Calculated properties

* Ag4HClBr2 [P2/m]: r²SCAN average volume per atom 20 Å^3/atom
* tetragonal ordered Mg0.8Zn0.2O [I4/m], +0.5% biaxial strain in the (100) plane: HSE06 theoretical Eg^dir 5.654 eV
* cubic InNiBi [F-43m]: PBEsol+DMFT max. long-lived d moment (PM state) 0.049 μ_B, max. d-shell μ_inst 0.947 μ_B, effective mass enhancement 1.186
* MgPb2ZnSe4 [P-42m]: r²SCAN (remark: without LO-TO splitting) ω_max(Γ) 248 cm⁻¹
* orthorhombic HfNi5 [Cmmm], +3% biaxial strain in the (100) plane: PET-OMAD-S (machine-learned potential) strain energy per atom 15.03 meV atom⁻¹, direction-averaged in-plane stress σip (positive for tension) 6.445 GPa
* osbornite (titanium nitride), +1.2% biaxial strain in the (111) plane: r²SCAN a 4.256 Å, volumetric mass density 5.333 g/cm3, mean nearest-neighbor separation 2.128 Å, smallest first-neighbour distance of titanium 2.128 Å, d_max from Ti to its first coordination shell 2.128 Å, out-of-plane strain ε⊥ for the (111) orientation -0.769 %; vs experimental value: unstrained TiN (cubic, Fm-3m): density 5.39 g/cm³ (298 K, from lattice constants); unstrained TiN (rock-salt, Fm-3m): a = 4.242 Å (relaxed)
* cubic TaCo2Al [Fm-3m], -1.5% uniaxial strain along [110]: PBEsol (remark: without LO-TO splitting) ω_max(Γ) 337 cm⁻¹
* half-Heusler ZrRhSb: mBJ theoretical VBM–CBM gap 1.2 eV
* orthorhombic Zn3Se2Te [C222]: LDA theoretical Eg^dir 0.834 eV
* CrNi4 [I4/m]: HSE06 density of states within about 0.4 eV of the Fermi energy 0.655 states/eV per atom
* B2 rhodium aluminide [Pm-3m], -3% biaxial strain in the (110) plane, other dimensions held: r²SCAN wavenumber of the lowest-lying optical phonon at the Brillouin zone centre (negative if imaginary) 305.7 cm⁻¹
* tetragonal MnW5Si2 [P-4m2]: HSE06 (remark: doubtful: a missing or small moment may come from starting with too little spin, or none) mixing energy relative to Mn3Si and W3Si in the Pm-3n structure 222.8 meV atom⁻¹
* rhombohedral Sb2Se2Te [R3m], -2% uniaxial strain along [0001]: r²SCANh theoretical VBM–CBM gap 0.6 eV
* Pd2Al3Sn [Pn-3m]: PBEsol formation enthalpy -0.6 eV/atom
* monoclinic IrSnTe [P2_1/c]: PBEsol polycrystalline shear modulus in the Voigt-Reuss-Hill approximation 70.40 GPa, aggregate Young's modulus Y (VRH) 176.8 GPa, polycrystalline Poisson's ratio ν (Hill average) 0.255, aggregate compressional wave velocity VP 4.432 km s⁻¹, transverse wave speed cT in a polycrystalline solid 2.540 km s⁻¹
* monoclinic Cu2CdGeS2Se2 [C2]: PET-OMAD-S (machine-learned potential) (remark: without LO-TO splitting) ω_max(Γ) 347 cm⁻¹
* tetragonal TaNbRh4Al6 [I4/mmm]: r²SCAN-L theoretical VBM–CBM gap 0.0 eV
* monoclinic W2Ru2CN [Pm]: HISS average volume per atom 11 Å^3/atom
* cubic Ba3GaO [Pm-3m]: PET-OMAD-S (machine-learned potential) polycrystalline shear modulus in the Voigt-Reuss-Hill approximation 18.50 GPa, aggregate Young's modulus Y (VRH) 47.16 GPa, C11 62.17 GPa, C12 21.20 GPa, C44 17.29 GPa, polycrystalline Poisson's ratio ν (Hill average) 0.275
* tetragonal Cu2NiIn [P4/mmm]: LDA average volume per atom 13 Å^3/atom
* tetragonal BaSnTe2 [P4/mmm]: PBEsol volumetric mass density 5.722 g/cm3, mean nearest-neighbor separation 3.330 Å, mean Sn–neighbor distance (6 nearest neighbors) 3.335 Å, mean Ba–neighbor distance (6 nearest neighbors) 3.335 Å
* monoclinic ZnHg3S2Se2 [C2]: PBEsol average volume per atom 25 Å^3/atom
* Nb4CP2N [P-3m1]: WC density of states within about 0.2 eV of the Fermi energy 0.455 states/eV per atom
* tetragonal ZrPd2Au [I4/mmm]: HSE06 density of states within about 0.2 eV of the Fermi energy 0.278 states/eV per atom, average vF 6.970 10⁵ m/s
* Zr2CoSi2 [C2/m], -1% uniaxial strain along [100]: r²SCAN density of states within about 0.2 eV of the Fermi energy 0.661 states/eV per atom, strain energy per atom 1.061 meV atom⁻¹, applied uniaxial stress (σ > 0 for tension) -2.291 GPa
* rhombohedral ordered Sc0.5Ga0.5N [R-3m], +2% uniaxial strain along [0001]: PET-OMat-S+D3(BJ) (machine-learned potential) strain energy per atom 4.544 meV atom⁻¹, applied uniaxial stress (σ > 0 for tension) 7.032 GPa
* tetragonal K3OCl [P4/mbm]: r²SCAN average volume per atom 27 Å^3/atom
* alpha-calcium fluoride, -0.75% uniaxial strain along [111]: HSE06 theoretical Eg^dir 9.686 eV; vs experimental value: unstrained CaF2 (Fm-3m): smallest direct gap 12.1 eV (far-UV reflectance)
* hexagonal Hf2CuC [P6_3/mmc]: SevenNet-l3i5 (machine-learned potential) wavenumber of the lowest-lying optical phonon at the Brillouin zone centre (negative if imaginary) 46.29 cm⁻¹
* orthorhombic AgAuIn2 [Amm2], on the lattice of AgZnIn2: WC (remark: doubtful) average vF 11.20 10⁵ m/s
* TiCo4Al3 [I4/mmm]: PET-OMat-S (machine-learned potential) C44 120.6 GPa, polycrystalline Poisson's ratio ν (Hill average) 0.311, aggregate compressional wave velocity VP 6.649 km s⁻¹, transverse wave speed cT in a polycrystalline solid 3.483 km s⁻¹, Debye temperature from elastic constants 507.2 K
* tetragonal Pd2PtAu [P4/mmm], on the lattice of Pd2CoAu: PET-OMat-S (machine-learned potential) (remark: without LO-TO splitting) ω_max(Γ) 222 cm⁻¹